{"formula": "AgInTeSe", "sg": "I212121", "xc": "r²SCAN+rVV10", "mean atomic volume [Å³/atom]": 30.4}
{"formula": "LiMgInF6", "sg": "P321, #150", "xc": "r2SCAN", "mean atomic volume [Å³/atom]": 11.5}
{"formula": "SiC", "sg": "P-3m1, #164", "xc": "r2SCAN", "mean atomic volume [Å³/atom]": 10.7, "expt.": "SiC (R3m): volume = 10.35 Å³/atom (diffraction)"}
{"formula": "CaHgC4", "sg": "P6/mmm, #191", "xc": "r²SCAN+rVV10", "mean atomic volume [Å³/atom]": 14.1}